HSE06@PBE gives Ta$_{2}$LiNaO$_{6}$ (space group #155) (+3% uniaxial strain along [1-100]) a theoretical smallest direct gap of 4.728 eV.

HSE06@PBE predicts that 3C-SiC (space group #216) (-1.5% uniaxial strain along [110]) has a theoretical smallest direct gap of 5.602 eV. Experiment gives unstrained SiC (cubic, F-43m) a smallest direct gap of 6.0 eV (300 K).

PBE+U predicts that Zn$_{3}$Cd$_{2}$MgSe$_{6}$ (space group #157) (+1.2% uniaxial strain along [1-100]) has a theoretical smallest direct gap of 1.400 eV.

PBE0@PBE gives cubic ZrO2 (space group Fm-3m) a theoretical smallest direct gap of 6.366 eV. Experimentally, ZrO2 (monoclinic, P21/c) has a smallest direct gap of 5.3 eV (electron energy loss spectroscopy).

HSE06@PBE gives GaInO$_{3}$ (space group #161) (+1.5% uniaxial strain along [0001]) a theoretical smallest direct gap of 3.302 eV. In the lab, unstrained GaInO3 (β-Ga2O3 type, C2/m) shows a band gap of 3.3 eV (approximate).

GGA-PBE gives Al5InN6 (space group P31m) a theoretical smallest direct gap of 2.925 eV.

GGA-PBE gives TlScCs$_{2}$Cl$_{6}$ (space group #225) (+1.6% biaxial strain in the (001) plane) a theoretical smallest direct gap of 3.401 eV.

PBE0@PBE gives wurtzite AlAs (space group #186) a theoretical smallest direct gap of 3.153 eV. Experiment gives AlAs (F-43m) a smallest direct gap of 3.1 eV (300 K, at Gamma).

HSE06@PBE predicts that Sn$_{2}$ZrBa$_{3}$O$_{9}$ (space group #123) (at 6 GPa) has a theoretical smallest direct gap of 3.879 eV.

GW (G0W0 from PBE) gives periclase (MgO) (at 3 GPa) a theoretical smallest direct gap of 7.562 eV. Experimentally, MgO (Fm-3m) at ambient pressure has a band gap of 7.6 eV.

PBEsol+D3(BJ) predicts that SnGe$_{2}$O$_{6}$ (space group #21) (on the lattice of SnSi2O6) has a theoretical smallest direct gap of 2.825 eV.

GW (G0W0 from PBE) predicts that KBr (space group Pm-3m) (on the lattice of TlBr) has a theoretical smallest direct gap of 6.538 eV. When unstrained KBr (Fm-3m) is measured, the band gap is 7.5 eV.